DFT results

We ran optB86b-vdW on Ga6SnIO13F3 (Cm) and found that its V/N is 10.8 Å³/atom.
When K7NaSr8PbSn7HCl38F (P1) is calculated with r2SCAN+rVV10, the ρ_calc is 3.37 g/cm3 and the crystal binding energy relative to isolated atoms is 3.74 eV/atom.
We ran r2SCAN on Ta₂V₃Si (P6₃/mmc) and found that its magnetic moment per atom is 0.00 μ_B/atom.
When MnAs2O6 (P-31m) is calculated with r2SCAN, the compression modulus is 155 GPa.
When the (101) AlWO₄ surface (P2₁/c) is calculated with r2SCAN+U, the surface formation energy is 1.42 J/m2.
When TlBa₁₅W₇TcO₄₀ (Cm) is calculated with HSE06, the V/N is 15.4 Å³/atom.
When KGaOS (Cmcm) is calculated with r2SCAN+rVV10, the E_form is -1.65 eV/atom.
When the (130) LuZr₂Pt₃Sn₂Bi surface (Imm2) is calculated with r2SCAN, the E_vac − E_F is 3.80 eV.
We ran HSE06 on KLiSiB₃ (R-3m) and found that its calculated band gap E_g is 1.85 eV.
When CsTbBr₄ (P-1) is calculated with r2SCAN+rVV10, the m*_DOS,e is 2.22 m0, the density of states effective mass of holes m_dh is 5.98 m0, the smallest splitting between the lowest and next conduction bands near the conduction band minimum is 0.30 eV, the m*_e along the lightest axis is 1.02 m0, the heaviest principal electron mass is 4.23 m0 and the absolute CBM offset between spin channels is 0.00 eV.
We ran r2SCAN+U on La₂MoO₆ (C2/c) and found that its static dielectric constant ε_0 is 18.9.
When Mg10Cd4SnTe16 (Imm2) is calculated with r2SCAN+rVV10, the E_form is -0.79 eV/atom.
We ran r2SCAN+rVV10 on RbKCuP (Pnma) and found that its ρ_calc is 3.24 g/cm3, its ΔE vs. competing phases is 41 meV per atom and its crystal binding energy relative to isolated atoms is 2.73 eV/atom.
We ran r2SCAN on Zr₂Fe₂GeSi (Pmn2₁) and found that its ρ_calc is 6.92 g/cm3, its ΔE vs. competing phases is 1 meV per atom, its crystal binding energy relative to isolated atoms is 5.54 eV/atom and its density of states at the Fermi level is 0.28 per eV per atom.
When Fe2O(PO4) (C2/c) is calculated with r2SCAN+U, the V/N is 11.2 Å³/atom. Experimentally, it has a volume of 11.10 Å³/atom (diffraction).
When LiCuP₂N₄ (C222₁) is calculated with HSE06, the calculated smallest direct band-gap energy E_g,dir is 4.57 eV.
When NaCu2AsSe4 (I-42m) is calculated with r2SCAN+rVV10, the ρ_calc is 4.85 g/cm3, the ΔE vs. competing phases is 53 meV per atom and the crystal binding energy relative to isolated atoms is 3.27 eV/atom.
When MgIn4Te4 (C2/m) is calculated with r2SCAN+rVV10, the V/N is 32.1 Å³/atom.
We ran a calculation of effective masses (r2SCAN on HSE06's structure, without spin-orbit coupling) on Sr7Sn23Sb2O32 (P1) and found that its m*_e along the lightest axis is 0.39 m0, its heaviest principal electron mass is 2.38 m0, its m*_DOS,e is 1.06 m0, its splitting between the lowest and next conduction bands at the conduction band minimum is 0.11 eV, its smallest splitting between the lowest and next conduction bands near the conduction band minimum is 0.05 eV and its absolute CBM offset between spin channels is 0.00 eV.
We ran r2SCAN on the (10-1) surface of Bi3HfTiTa11O36 (P1) and found that its surface formation energy is 0.82 J/m2.
We ran r2SCAN on AgPd₇O₁₂ (P2/m) and found that its V/N is 11.3 Å³/atom.
When NaScS2 (R-3m) is calculated with r2SCAN+rVV10, the shear elastic modulus is 41 GPa and the elastic modulus (E) is 99 GPa.
When the (100) Cu₂SiO₃ surface (Immm) is calculated with r2SCAN, the surface formation energy is 0.28 J/m2.
We ran r2SCAN on Sr₃AlHfTaO₉ (P3m1) and found that its magnetic moment per atom is 0.00 μ_B/atom.
When Mg₂ZnAs₂ (P3m1) is calculated with r2SCAN, the magnetic moment per atom is 0.00 μ_B/atom.
When V_N (q = 0) in Na₅Ca₇Co₄N₁₂ (Pm) is calculated with r2SCAN, the total magnetic moment change ΔM upon vacancy formation is 1 Bohr magnetons.
We ran r2SCAN on Bi₄Ge₃O₁₂ (I-43d) and found that its ρ_calc is 7.06 g/cm3, its ΔE vs. competing phases is -25 meV per atom and its crystal binding energy relative to isolated atoms is 4.49 eV/atom. As measured, it has a density of 7.13 g/cm³ (undoped).
We ran r2SCAN+rVV10 on La₃NTe (Pnma) and found that its V/N is 26.8 Å³/atom.
When the (401) surface of V2Ga5 (P4/mbm) is calculated with r2SCAN, the surface formation energy is 1.59 J/m2.
When Cu5S3 (P63/mmc) is calculated with PBEsol, the E_form is -0.13 eV/atom.
We ran r2SCAN+rVV10 on Zn(OH)F (Pnma) and found that its E_form is -1.85 eV/atom.
When HfTaMn₄ (P-6m2) is calculated with r2SCAN, the V/N is 15.0 Å³/atom.